Calculated properties

r2SCAN meta-GGA predicts that rock-salt NaCl in Fm-3m has a computed E_gap of 6.02 eV. Measurements on NaCl (Fm-3m) find a band gap of 9.0 eV (approximate, optical absorption). HSE06 hybrid DFT predicts that the (010) surface of brookite TiO2 in Pbca (9.3 Å film) has a computed E_gap of 4.21 eV. Measurements on bulk TiO2 (brookite, Pbca) find a band gap of 3.0 eV. HSE06@PBE gives Sr2MgWO6 in I4/m a computed E_gap of 4.80 eV. As measured, it has an optical gap of 3.6 eV (onset of absorption, approximate). PBEsol+D3(BJ) predicts that BiMg3 in Pm-3m has a computed E_gap of 0.00 eV. HSEsol predicts that an isolated sheet of ordered W0.5Mo0.5S1.5Se0.5 in Pm (2-layer slab) has a computed E_gap of 1.57 eV. PBE+D3(BJ) gives WMoTe4 in Cm a computed E_gap of 0.71 eV. GLLB-SC gives the (110) cubic AlSb surface (4.4 Å thick film) a computed E_gap of 2.50 eV. Experiment gives bulk AlSb (F-43m) a band gap of 1.6 eV. DFT (PBE) gives GaAuGeTe3Se in P1 a computed E_gap of 0.28 eV. HSE06 hybrid DFT gives Si2GeN4 in P21/m a computed E_gap of 4.93 eV. BLYP predicts that the (11-20) ordered InP0.5As0.5 surface in P3m1 (4.2 Å thick film) has a computed E_gap of 1.81 eV. DFT (PBEsol) predicts that Al2MgO4 spinel has a computed E_gap of 5.21 eV. HSE06 hybrid DFT predicts that the (11-20) surface of In2GaP2Sb in P3m1 (4.3 Å film) has a computed E_gap of 2.22 eV. HSEsol predicts that an isolated sheet of ordered Hf0.5Zr0.5SSe has a computed E_gap of 1.08 eV. DFT (PBEsol) gives Al5In2 in C2/m a computed E_gap of 0.00 eV. GLLB-SC gives an isolated sheet of ordered Mg0.5Zn0.5Br2 a computed E_gap of 5.62 eV. HSE03 gives Al4P2NAs in Pm a computed E_gap of 0.00 eV. r2SCAN meta-GGA gives the (010) Ta3Hf2C5 surface in Immm (9.0 Å thick film) a computed E_gap of 0.00 eV. PBE+D4 gives the (100) Al2InPAs2 surface in Imm2 (6.1 Å thick film) a computed E_gap of 0.46 eV. DFT (PBEsol) gives a (001) film of NiB (about 9 Å thick, with Al for the outermost B) a computed E_gap of 0.00 eV. HSE06@PBE predicts that ordered Cd0.75Zn0.25S in P-43m has a computed E_gap of 2.31 eV. r2SCAN meta-GGA gives the (10-11) ilmenite NaSbO3 surface in R-3 (4.5 Å thick film) a computed E_gap of 2.85 eV. Measurements on bulk NaSbO3 (ilmenite, R-3) find a band gap of 3.6 eV. DFT-LDA gives the (001) CuS surface in Cmcm (13.2 Å thick film) a computed E_gap of 0.00 eV. HSE06@PBE predicts that NaLi3PbO4 in P-1 has a computed E_gap of 2.79 eV. DFT (PBE) predicts that an isolated sheet of CrNiO4 has a computed E_gap of 0.00 eV. HSE06 hybrid DFT predicts that the (11-20) Al2GaP3 surface in P3m1 (9.7 Å thick film) has a computed E_gap of 1.65 eV. DFT (PBE) gives the (100) surface of Ni2CuSn in Ama2 (8.6 Å film) a computed E_gap of 0.00 eV. optB88-vdW gives ordered Hf0.5Zr0.5Se1.5Te0.5 in P21/m a computed E_gap of 0.00 eV. PW91 gives the (100) surface of CaLi2 in I4/mmm (13.3 Å film) a computed E_gap of 0.00 eV. revPBE predicts that MoP2 in Cmc21 has a computed E_gap of 0.00 eV. Experimentally, MoP2 (Cmc21) has a band gap of 0 eV (orthorhombic Cmc21, metallic, no gap). MS2 predicts that ordered Sn0.5Si0.5O2 in Cmmm has a computed E_gap of 2.54 eV. B3LYP predicts that ordered Mg0.5Zn0.5O in P-4m2 has a computed E_gap of 3.99 eV. In experiments on Mg0.5Zn0.5O (alloy), the band gap is 4.5 eV (film). DFT (PBE) predicts that A-type La2O3 has a computed E_gap of 3.85 eV. Experiment gives La2O3 (P-3m1) a band gap of 5.4 eV (single crystal, optical absorption edge).